Q: What does WC give for TaO2H [P42/mmc, tetragonal] (under 4.5 GPa)?
A: The volume is 13.8 Å³ per atom.

Q: What does r²SCAN+D3(BJ) give for TiBr4 [C2/c, monoclinic] (-2.4% biaxial strain parallel to (001))?
A: The volume is 28.1 Å³ per atom.
As measured, unstrained TiBr4 (Pa-3) has a volume of 35.67 Å³/atom (diffraction).

Task: estimate the PBEsol result for WNbO4 [Cmmm, orthorhombic] (+1.5% biaxial strain parallel to (001)).
Answer: volume 11.5 Å³ per atom

Task: estimate the PBE result for Cs2SnICl5 [I4mm] (+1.5% biaxial strain in the (100) plane).
Answer: volume 38.0 Å³ per atom

Q: What does PET-OMat-S (machine-learned potential) give for HfN [P63/mmc, hexagonal] (-0.5% biaxial strain parallel to (0001))?
A: The volume is 11.6 Å³ per atom.
In the lab, unstrained HfN (Fm-3m) shows a volume of 11.53 Å³/atom (diffraction).

Q: What does optB88-vdW give for HfTiC2 [R-3m, rhombohedral]?
A: The volume is 11.4 Å³ per atom.

Task: estimate the PBEsol result for GeSi9C2 [Pm] (-1% uniaxial strain along [100]).
Answer: volume 16.2 Å³ per atom

Q: What does MACE-MPA-0+D3(BJ) (machine-learned potential) give for Ba2BiTaO6 [P21/c, monoclinic]?
A: The volume is 15.9 Å³ per atom.

Q: What does PBEsol give for NaLaScNbO6 [C2/m] (+2% uniaxial strain along [100])?
A: The volume is 12.7 Å³ per atom.

Q: What does rVV10 give for Mo4Se3Te5 [Pm, monoclinic] (under uniaxial strain of +2% in the [010] direction)?
A: The volume is 24.9 Å³ per atom.

Task: estimate the PET-OMat-S (machine-learned potential) result for TaCd3 [Pm-3m, cubic].
Answer: volume 19.9 Å³ per atom

Task: estimate the SevenNet-0 (machine-learned potential) result for NaCdSb [Pnma, orthorhombic] (+1.2% biaxial strain parallel to (100)).
Answer: volume 28.3 Å³ per atom